Calculated properties

Formula  Space group  Case  experiment  Theory  Remark  Result
ZrAs2  Pnma  -  a = 6.801, b = 3.688, c = 9.033 Å (orthorhombic PbCl2-type, Pnma setting, quoted from earlier crystallographic work, on the paper's own axes)  r²SCAN  -  lattice parameter along the a axis 6.838 Å; b 3.709 Å; cell parameter along the c axis 9.094 Å; crystal density 6.944 g cm⁻³; mean NN distance 2.727 Å; shortest center-to-vertex distance in the Zr coordination polyhedron 2.792 Å
LaYO3  P3m1  at 2.5 GPa  -  PBEsol  -  volume change -1.858 %
Ni2AuIn3  Cmmm  -  -  PBE  -  lattice parameter along the a axis 5.655 Å; b 9.173 Å; cell parameter along the c axis 4.486 Å; crystal density 9.403 g cm⁻³; mean NN distance 2.695 Å; shortest center-to-vertex distance in the Au coordination polyhedron 2.694 Å
PtSn2  Fm-3m  on the lattice of PtAl2  -  PBE  -  DOS within ~0.2 eV of EF 0.278 states/eV per atom; average vF 7.897 10⁵ m/s; unscreened plasma energy averaged over polarisation directions 5.603 eV; orientationally averaged ρλ figure of merit 15.42 10⁻¹⁶ Ω m²
Lu4Co7Sn6  Im-3m  -  -  PBE  -  largest on-site spin moment 0.000 μB
InSb₃SeTe₅  Cm, #8  -  -  PBEsol+D3  -  calculated band gap Eg 0.00 eV
Hf₃NbO₈  Amm2, #38  -  -  SCAN  doubtful: a missing or small moment may come from starting with too little spin, or none  DOS within ~0.4 eV of EF 0.336 states/eV per atom
Mg₂ZnO₃  P3̄m1, #164  under biaxial strain of +2% in the (0001) plane  -  rigid-ion Morse (force field)  -  total energy per atom referenced to zero strain 7.999 meV/atom; mean in-plane stress (negative in compression) 6.623 GPa